crystal, space group, system, theory, remark, atomic volume [Å3/atom], experimental value
InAl5P2As4, P3m1, at 1 GPa, GFN1-xTB (tight binding), -, 22.0, -
AuInNi2, "P42/mmc, tetragonal", -, GGA-PBEsol, -, 14.2, -
LiRhS2, "R-3m, rhombohedral", -, LDA, -, 15.1, -
CdGeLi2Te4, "I-42m, tetragonal", -, r²SCAN, -, 31.2, -
IrTi3, "Fm-3m, cubic", -, r²SCAN+D3(BJ)-ATM, not the ground state, 15.5, IrTi3 (Pm-3n): volume = 15.71 Å³/atom (diffraction)
As2Ba4S, "Fd-3m, cubic", -, HSE, -, 44.0, -
Al4Co2Pt, "Imm2, orthorhombic", -, SevenNet-l3i5 (machine-learned potential), -, 13.9, -
ordered In0.2Al0.8As0.2Sb0.8, "I-4, tetragonal", at p = 1 GPa, BLYP+D3, -, 29.7, -
GdLa6Se8, "Fm-3m, cubic", (001) in-plane biaxial strain of -1.2%, r²SCAN, -, 29.3, -
Ba5Sb2OTe, P4/mmm, -, r²SCAN, -, 38.8, -
wurtzite SeZn, "P63mc, hexagonal", -1.5% [11-20] uniaxial strain, r²SCAN, -, 22.6, unstrained SeZn (P63mc): volume = 22.39 Å³/atom (diffraction)
HgI, "I4/mmm, tetragonal", -, PET-OMAD-S+D3(BJ) (machine-learned potential), doubtful: it relaxed to a cell whose proportions differ from the given one's by over 8%, 31.3, "volume = 34.92 Å³/atom (150 K, diffraction)"
Cd3HgS2Te2, Pm, -, Stillinger-Weber (force field), -, 29.1, -
LaAuAl, P-6m2, -, GGA-PBEsol, -, 23.4, -
AsB4NP2, "P3m1, trigonal", at p = 5 GPa, HSE, -, 10.4, -
Cu2IrNi, "C2/m, monoclinic", (100) in-plane biaxial strain of +1%, r²SCAN, -, 12.2, -
PtCuF4, Immm, -, PET-OMat-S (machine-learned potential), -, 13.7, -
Cu3InS4Sr, "Ama2, orthorhombic", -, SevenNet-l3i5 (machine-learned potential), -, 20.6, -
Cl3Np, "P63/m, hexagonal", -, SevenNet-0+D3(BJ) (machine-learned potential), -, 24.2, volume = 25.36 Å³/atom (diffraction)
AsCl5, "C2/m, monoclinic", at p = 2 GPa, r²SCAN+D3(BJ), -, 23.7, -
CrNiPdPt, "P2/m, monoclinic", -, SevenNet-l3i5 (machine-learned potential), -, 13.6, -
Cl3PbRb, "R-3c, rhombohedral", -, MACE-MPA-0 (machine-learned potential), -, 35.7, -
O4TaTi, "P2/c, monoclinic", -, r²SCAN, -, 11.2, -
ordered In0.75Al0.25Sb, "Amm2, orthorhombic", -, GGA-PBEsol, -, 33.2, -
Mn8Ta3TiW4, "Pm-3m, cubic", -, GGA-PBEsol, -, 13.3, -
Al8V, "I4/mmm, tetragonal", -, HSE, doubtful, 15.9, -
hcp Co, -, -, MEAM (force field), -, 11.1, volume = 11.07 Å³/atom (diffraction)
C14H9I, "Pnma, orthorhombic", at p = 6 GPa, vdW-DF2, -, 9.6, "C14H9I (Pnma) at ambient pressure: volume = 11.48 Å³/atom (293 K, diffraction)"
Co2GaV, "Pm-3m, cubic", -, GGA-PBEsol, -, 11.6, Co2GaV (Fm-3m): volume = 12.08 Å³/atom (diffraction)
2H-S2Ta, "P63/mmc, hexagonal", (0001) in-plane biaxial strain of -0.5%, HSE06+D3(BJ), -, 17.8, unstrained S2Ta (P63/mmc): volume = 19.18 Å³/atom (diffraction)
AgInTe2, "P3m1, trigonal", -, PET-OMAD-S (machine-learned potential), -, 33.4, AgInTe2 (I-42d): volume = 33.02 Å³/atom (diffraction)
C5H6N2O5, "P-1, triclinic", -, r²SCAN+D3(BJ), doubtful: the cell isn't fully relaxed, 9.0, "volume = 9.51 Å³/atom (298 K, diffraction)"